Computed values

When B2 CoAl ([110] axis strained uniaxially by +1.5%) is calculated with SevenNet-l3i5 (machine-learned potential), the elastic strain energy is 1.900 meV per atom and the tension-positive uniaxial stress is 3.488 GPa.

When MgGeAs2 in R-3m is calculated with GGA-PBEsol, the cell volume per atom is 20 Å³/atom.

When zincblende GaSb ([111] axis strained uniaxially by +0.75%) is calculated with PBEsol on HSE06 bands with spin–orbit coupling, the isotropically averaged electron mobility μe at 300 K is 35300 cm²/Vs, the electron mobility parallel to the applied stress at 300 K is 34800 cm²/Vs, the average electron mobility perpendicular to the stress at 300 K is 35550 cm²/Vs, the one-third of the trace of the hole mobility tensor at 300 K is 1401 cm²/Vs, the longitudinal hole mobility μh (along the stress, T = 300 K) is 614.8 cm²/Vs and the average hole mobility perpendicular to the stress at 300 K is 1794 cm²/Vs. As measured, unstrained GaSb (zinc blende, F-43m) has an electron mobility of 0.5 m²/(V s) (298 K). As measured, unstrained GaSb (zincblende, F-43m) has a hole mobility of 1000 cm²/(V s).

When rocksalt CaO in Fm-3m, #225 (P = 4 GPa) is calculated with GGA-PBEsol (remark: without LO-TO splitting), the highest Γ-point phonon frequency is 298 1/cm. In the lab, CaO (Fm-3m) at ambient pressure shows a highest zone-centre phonon of 295 cm⁻¹ (infrared dielectric response).

When B11 ZrAg in P4/nmm, #129 is calculated with rVV10, the cell volume per atom is 21 Å³/atom. Experimentally, ZrAg (P4/nmm) has a volume of 19.85 Å³/atom (diffraction).

When hexagonal TiB2 is calculated with GGA-PBEsol (remark: doubtful), the e-ph resistivity at 300 K (I ∥ ab) is 5.997 uOhm cm and the phonon-induced electrical resistivity in the c direction at 300 K is 7.565 uOhm cm. When TiB2 (P6/mmm) is measured, the resistivity is 7 μΩ cm and the resistivity is 6.5 μΩ cm (single crystal, along c, 293 K).

When tetragonal SrWO4 is calculated with GGA-PBEsol, the bulk modulus B0 is 72 GPa. When it is measured, the bulk modulus is 64 GPa.

We ran PET-OMat-S (machine-learned potential) on VTaC2 in P-6m2, #187 and found that its cell volume per atom is 12 Å³/atom.

We ran GW (G0W0 from PBE) on α-Mg3Sb2 and found that its calculated band gap is 0.5 eV. As measured, it has a band gap of 0.8 eV.

We ran LDA on rocksalt SrTe ((111) plane strained biaxially by +1.2%) and found that its cell volume per atom is 35 Å³/atom.

When rocksalt ScAs in Fm-3m, #225 ((001) plane strained biaxially by -1%) is calculated with PET-OMAD-S (machine-learned potential), the cell volume per atom is 19 Å³/atom. Measurements on unstrained ScAs (Fm-3m) find a volume of 20.39 Å³/atom (diffraction).

We ran PET-OMAD-S (machine-learned potential) on NiBe in Pm-3m, #221 and found that its bulk modulus B0 is 178 GPa.

When Sn2GeSi in P-4m2, #115 (+3.6% biaxial (001) strain at constant perpendicular cell length) is calculated with GGA-PBEsol, the elastic strain energy is 26.43 meV per atom and the mean in-plane stress (negative in compression) is 3.929 GPa.

We ran PET-OMAD-S (machine-learned potential) on BAlPSb in P3m1, #156 and found that its formation enthalpy is -0.1 eV/atom.

We ran r²SCAN on YGa2 in P6/mmm, #191 (+3.6% biaxial (0001) strain at constant perpendicular cell length) and found that its ρλ perpendicular to the c-axis is 13.71 10⁻¹⁶ Ω m² and its ρ0 × λ (∥ c) is 18.38 10⁻¹⁶ Ω m².

When In2AlP2As in I-4m2 is calculated with LDA, the conduction-band effective mass is 0.08 mₑ.

When rocksalt TaC (+1% biaxial (001) strain at constant perpendicular cell length) is calculated with SevenNet-l3i5 (machine-learned potential), the elastic strain energy is 5.507 meV per atom and the mean in-plane stress (negative in compression) is 7.665 GPa.

We ran GGA-PBEsol on cubic CdTe in F-43m, #216 and found that its Tr(κL)/3 at 300 K is 6.538 W/(m·K) and its mean phonon thermal conductivity κph at 300 K, excluding phonon-isotope scattering is 6.704 W/(m·K). Measurements on CdTe (F-43m) find a thermal conductivity of 7.5 W/(m K) (300 K).

When KI in Fm-3m, #225 is calculated with GGA-PBEsol, the cell volume per atom is 43 Å³/atom. Measurements on it find a volume of 43.78 Å³/atom (diffraction).

We ran PET-OMAD-S (machine-learned potential) on IrO2 in P42/mnm and found that its VRH shear modulus G is 100.5 GPa, its E_VRH is 270.1 GPa, its C11 is 322.5 GPa, its C12 is 275.3 GPa, its C13 is 202.6 GPa and its C33 is 624.2 GPa.

When GaAl2P3 in I-4m2, #119 is calculated with PET-MAD-S 1.6 (machine-learned potential), the Tr(κL)/3 at 300 K is 46.69 W/(m·K), the κL perpendicular to c at 300 K is 53.32 W/(m·K) and the mean phonon thermal conductivity κph at 300 K, excluding phonon-isotope scattering is 47.73 W/(m·K).

When Li2CN2 in I4/mmm (+1% uniaxial strain along [001]) is calculated with GGA-PBE, the cell volume per atom is 12 Å³/atom. In the lab, unstrained Li2CN2 (I4/mmm) shows a volume of 11.78 Å³/atom (diffraction).

When rock-salt ZrN in Fm-3m is calculated with GGA-PBEsol, the highest Γ-point phonon frequency of the simulation cell is 501.8 1/cm, the Poisson's ratio from the Hill-averaged bulk and shear moduli is 0.252, the longitudinal wave speed cL in a polycrystal is 8.091 km/s, the isotropic aggregate VS is 4.658 km/s and the Debye temperature from elastic wave velocities is 676.2 K. In the lab, it shows a Poisson's ratio of 0.25 and a Debye temperature of 515 K (calorimetric, heat capacity).

We ran GGA-PBEsol on NiRhAl in P3m1 and found that its formation enthalpy is -0.4 eV/atom.